Computed values

| crystal | symmetry | system | method | remark | result | experimental value |
|---|---|---|---|---|---|---|
| Si3C | R-3m | - | r2SCAN | - | cell volume per atom 14.8 Å³ per atom | - |
| Ti6Ga2C | P4/mmm | [001] axis strained uniaxially by -2% | r2SCAN | without LO-TO splitting | top zone-centre optical mode 688 1/cm | - |
| ScBiSe2Cl2 | Cm | - | LDA | doubtful: it includes the strain energy of another functional's geometry | BiSeCl–ScSeCl mixing energy (P63mc endmembers as reference) -14.10 meV atom⁻¹ | - |
| CdPbF6 | R-3 | - | PBEsol | - | min. optical phonon freq. at Γ (imag. as negative) -55.55 1/cm; mean clamped-ion dielectric constant 3.641; isotropically averaged refractive index n(λ → ∞) 1.908 | - |
| ZrGaAl | Pmma | - | HISS | - | cell volume per atom 17.7 Å³ per atom | - |
| TaTiMn4 | F-43m | - | AM05 | - | cell volume per atom 12.4 Å³ per atom | - |
| ZnZr2N | R-3m | - | PBEsol | - | min. optical phonon freq. at Γ (imag. as negative) 123.5 1/cm; ρph(300 K) in the ab plane 39.54 μΩ cm; e-ph resistivity at 300 K (I ∥ c) 53.00 μΩ cm; λe-ph 0.591; mean free path of electrons at 300 K 3.649 nm | - |
| Mg2HgZn2Se5 | I-4m2 | at a pressure of 1.5 GPa | SCAN | - | calculated bandgap energy 1.39 eV | - |
| titanium orthosilicate | Cmmm | at a pressure of 15 GPa | revTPSS | - | cell volume per atom 8.8 Å³ per atom | - |
| LiIrSe2 | R-3m | - | DSH | - | calculated lowest direct bandgap 2.054 eV | - |
| Pd4Si | Cmmm | - | r2SCAN | without LO-TO splitting | top zone-centre optical mode 360 1/cm | - |
| Ti2TaNbRu4 | P4/mmm | - | PBEsol | - | density of states N(E) averaged over approximately EF ± 0.2 eV 0.971 states/eV per atom; VRH shear modulus G 76.12 GPa; modulus of elasticity (Hill average) 207.3 GPa; C11 360.6 GPa; C12 177.4 GPa; C13 211.0 GPa | - |
| Rb2LiAlF6 | P-3m1 | -3% (11-20) biaxial strain | MGGAC | - | calculated bandgap energy 8.85 eV | - |
| Na2FeBr4 | Cmmm | - | PBEsol+DMFT | - | largest paramagnetic-state d-shell local moment at long times 3.893 μ_B; maximum short-time (τ = 0) d-shell moment 3.907 μ_B | - |
| Hf3S5Te | P3m1 | - | r²SCAN+rVV10 | - | cell volume per atom 23.7 Å³ per atom | - |
| vanadium diantimonide | I4/mcm | constrained to the FeSb2 lattice | HSEsol | without LO-TO splitting | top zone-centre optical mode 236 1/cm | - |
| In3P2As | P-3m1 | [0001] axis strained uniaxially by -1% | optB88-vdW | - | cell volume per atom 22.2 Å³ per atom | - |
| Na2LiAlH6 | Fm-3m | - | r2SCAN | - | density ρ 1.474 g/cm³; mean NN distance 1.923 Å; lattice parameter along the a axis 7.290 Å; Na–neighbour distance averaged over the 12 closest atoms 2.579 Å | density = 1.405 g/cm³, a = 7.385 Å (cubic perovskite) |
| CuAg2SbTe4 | Cmmm | - | MACE-MPA-0 (machine-learned potential) | - | formation energy from the elements -0.05 eV per atom | - |
| ZrSn3TeSe7 | Pm | - | r²SCAN+rVV10 | - | cell volume per atom 27.5 Å³ per atom | - |
| Hf2ZrSe2Te4 | P3m1 | [11-20] axis strained uniaxially by +1.6% | r²SCAN+D3(BJ) | - | lattice parameter along the a axis 3.913 Å; lattice constant c 19.71 Å; density ρ 7.030 g/cm³; mean NN distance 2.791 Å; minimum distance from Te to its nearest neighbors 2.865 Å; maximum first-shell bond length around tellurium 2.923 Å | - |
| nitrogen | P42/mnm | at a pressure of 1 GPa | HSE06+D3 | - | calculated bandgap energy 8.66 eV | N2 (Pa-3): optical gap = 8.5 eV (film, 6 K, VUV absorption) |
| SrCoO6Br | P312 | +1% [0001] uniaxial strain, lateral dimensions fixed | r2SCAN | - | mean NN distance 1.903 Å; minimum distance from O to its nearest neighbors 1.820 Å; maximum first-shell bond length around oxygen 1.874 Å | - |
| Bi4S4I3Cl | Cm | on the lattice of Bi4Se4I3Cl | rVV10 | without LO-TO splitting | top zone-centre optical mode 224 1/cm | - |